Calculated properties

Crystal; Symmetry; Functional; Remark; Calculated direct band gap [eV]; lab value
HHoO₂; R3m; HSE06; 4f levels left out; 6.62; -
MgN₂Sn; P4₁2₁2; HSE06; -; 2.32; MgN2Sn (alloy, Fm-3m): band gap 2.3 eV